First-principles data

r²SCAN predicts that hexagonal Pd₃Pt₃GeSi₂ (P6̄2m) (ε_biax = +1.2% in the (0001) plane) has a lattice constant a of 6.525 Å, a lattice constant c of 3.641 Å, a density of 12.78 g/cm³, a mean distance to the nearest neighbour of 2.463 Å, a shortest distance from Pd to its first shell of neighbours of 2.570 Å and a longest distance from Pd to its first shell of neighbours of 2.923 Å. PBE gives hexagonal Zr₃Si₃N₈ (P6̄) (remark: doubtful: it includes the strain energy of another functional's geometry) an energy of formation of -1.11 eV/atom. MACE-MPA-0 (machine-learned potential) predicts that orthorhombic Ru₃WO₈ (Cmmm) has a bulk modulus of 217 GPa. rev-vdW-DF2 gives trigonal PbGeCSi (P3m1) an energy of formation of 0.75 eV/atom. rev-vdW-DF2 gives rhombohedral CoCrCl₃Br₃ (R3) a mean electron mass of 3.50 m_e. PBE gives cubic spinel zinc indate (-1% [111] uniaxial strain) an energy relative to the unstrained cell of 0.822 meV/atom and a uniaxial stress, positive in tension of -1.756 GPa. MACE-MPA-0 (machine-learned potential) gives hexagonal Ru₄GeSi (P6̄m2) a lowest optical phonon at the zone centre (negative if imaginary) of -93.23 cm⁻¹. PBE predicts that tetragonal TaPb₂LaO₆ (P4/mmm) (at p = 12 GPa) has a volume of 15.2 Å³/atom. PBEsol predicts that trigonal BAlAsSb (P3m1) has a volume of 20.8 Å³/atom. MACE-MPA-0 (machine-learned potential) gives monoclinic molybdenum diphosphide (C2/m) (+2% [010] uniaxial strain, lateral dimensions fixed) an energy relative to the unstrained cell of 4.987 meV/atom and a uniaxial stress, positive in tension of 5.322 GPa. non-SCC DFTB (tight binding) gives 4H-carborundum (ε_biax = +2.4% in the (0001) plane) an energy relative to the unstrained cell of 17.31 meV/atom and a mean in-plane stress, positive in tension of 9.746 GPa. PBEsol gives orthorhombic Hf₃Ge₃N₈ (Imm2) (remark: without LO-TO splitting) a top optical phonon of 860 cm-1. PBE predicts that trigonal HgPd₅ (P3m1) (ε_biax = +1% in the (112̄0) plane) has an energy relative to the unstrained cell of 1.658 meV/atom and a mean in-plane stress, positive in tension of 1.654 GPa. PBEsol gives tetragonal HgPbTe₂ (P4/mmm) (using the CdHgTe₂ cell parameters) an elastic constant C44 of 6.33 GPa and a Poisson's ratio (Hill average) of 0.382. PET-MAD-S 1.6 (machine-learned potential) predicts that rhombohedral ScBN₂ (R3) (remark: doubtful: it includes the strain energy of another functional's geometry) has an energy of formation of -1.25 eV/atom. HSE06@PBE gives monoclinic GeSi₅N₈ (Pm) (+2% [010] uniaxial strain) a computed band gap of 5.23 eV. LDA predicts that tetragonal H₄ScNF₄ (I4/mcm) has a volume of 9.3 Å³/atom. In experiments on H4ScNF4 (Pnma), the volume is 10.73 Å³/atom (93 K, diffraction). PBEsol predicts that monoclinic AuLiH₂O₂ (Pm) has a density of states within about 0.2 eV of the Fermi level of 0.095 states/eV per atom. PBE predicts that orthorhombic Ni₃CoSi₈ (Cmmm) (-3% [001] uniaxial strain) has a computed band gap of 0.00 eV. r²SCAN predicts that trigonal NbW₃S₇Se (P3m1) has a density of states within about 0.4 eV of the Fermi level of 0.204 states/eV per atom. r²SCAN predicts that rhombohedral WNiCu₂O₆ (R3) (remark: doubtful: the run may have ended in a false, metastable or unconverged electronic or spin state) has a computed band gap of 0.00 eV. r²SCAN gives monoclinic CoMn₃Li₄O₈ (P2) a largest spin moment on one atom of 3.680 μB. SevenNet-l3i5 (machine-learned potential) gives orthorhombic LuYMgGe₂ (Cmmm) an energy of formation of -0.76 eV/atom. LDA predicts that tetragonal Cd₃SnSe₃Te (P4mm) has a volume of 24.0 Å³/atom.